First-principles data

## Ti14Nb5O4N17 (space group P-1), (3-12) surface plane
DFT (r2SCAN) results
vacuum work function: 2.87 eV

## W2O4(P2O7) (space group Pnma)
r2SCAN+rVV10 results
volume per atom: 13.9 Å^3/atom

## ZrSiS4 (space group C2/m)
hybrid DFT (HSE06) results
theoretical lowest direct bandgap: 2.10 eV

## Ni7Pd5 (space group C2/m)
DFT (r2SCAN) results
total magnetic moment per atom: 0.62 μB/atom

## Lu5Ge3 (space group I4/mcm)
DFT (r2SCAN) results
heat of formation: -0.76 eV atom⁻¹
expt.: Lu5Ge3 (P63/mcm): formation enthalpy = -744.8 kJ/mol, or -0.9649 eV/atom (298.15 K)

## Bi13Se2 (space group P-3m1)
r2SCAN+rVV10 results
total magnetic moment per atom: 0.00 μB/atom

## LiY2SbO6 (space group P21/c), neutral O vacancy, O-rich
DFT (r2SCAN) results
formation energy E_f: 4.44 eV

## Tl2Cr3O12 (space group P2_1/c)
r2SCAN+U results
D_calc: 4.56 g/cm³
formation energy ΔEcp relative to the most competing phases: 19 meV per atom

## V4B3N (space group Cmcm)
DFT (r2SCAN) results
heat of formation: -1.01 eV atom⁻¹

## calcium tungstate (CaWO4) (space group P2/c)
DFT (r2SCAN) results
modulus of rigidity (G): 36 GPa
tensile modulus: 95 GPa
expt.: CaWO4 (I41/a): Young's modulus = 96 GPa; CaWO4 (tetragonal, I41/a): shear modulus = 37.23 GPa (293 K, Hill average of measured adiabatic single-crystal elastic constants)

## Ac5Ni2Pd2In (space group P2/m)
DFT (r2SCAN) results
volume per atom: 28.1 Å^3/atom

## PdPtSi2 (space group Pmn21), interstitial H
DFT (r2SCAN) results
E_bind (single H interstitial): -1.38 eV
relaxation volume of one H interstitial: 5.3 Å3
net spin moment change of the simulation cell after inserting one hydrogen atom: 0.00 Bohr magnetons

## Ni3Ir2Zn4GeSb (space group Cmmm)
DFT (r2SCAN) results
total magnetic moment per atom: 0.00 μB/atom

## Ta16CuGe4C8Se8 (space group R3m)
DFT (r2SCAN) results
K0: 104 GPa

## K2Ta5N8 (space group P2/m)
DFT (r2SCAN) results
modulus of rigidity (G): 115 GPa
tensile modulus: 285 GPa

## V7Ir (space group I4/mmm)
DFT (r2SCAN) results
heat of formation: -0.31 eV atom⁻¹

## CrRh2 (space group P6_3/mmc), (0001) surface plane
DFT (r2SCAN) results
surface energy: 1.59 J/m2

## In4Sb3Se (space group I-42m)
r2SCAN+rVV10 results
D_calc: 5.44 g/cm³
formation energy ΔEcp relative to the most competing phases: 103 meV per atom
E_coh: 2.92 eV atom⁻¹
DOS at EF: 0.26 per eV per atom

## Pt2In3 (space group P-3m1), (11-20) surface plane
DFT (r2SCAN) results
vacuum work function: 4.58 eV

## alpha-hafnium nitride iodide, (001) surface plane
DFT (r2SCAN) results
valence band maximum below the vacuum level: 6.05 eV

## Na2Ti4O9 (space group P-3c1)
DFT (PBEsol) results
modulus of rigidity (G): 47 GPa
tensile modulus: 123 GPa

## CaWB4 (space group Cmmm)
DFT (r2SCAN) results
total magnetic moment per atom: 0.00 μB/atom

## Ba2B4Se13 (space group P2_1/c)
hybrid DFT (HSE06) results
theoretical lowest direct bandgap: 2.31 eV
theoretical Eg^SOC: 2.31 eV
D_calc: 4.56 g/cm³
formation energy ΔEcp relative to the most competing phases: -10 meV per atom

## ZrRhIr2PdAu (space group C2/m)
DFT (r2SCAN) results
volume per atom: 15.7 Å^3/atom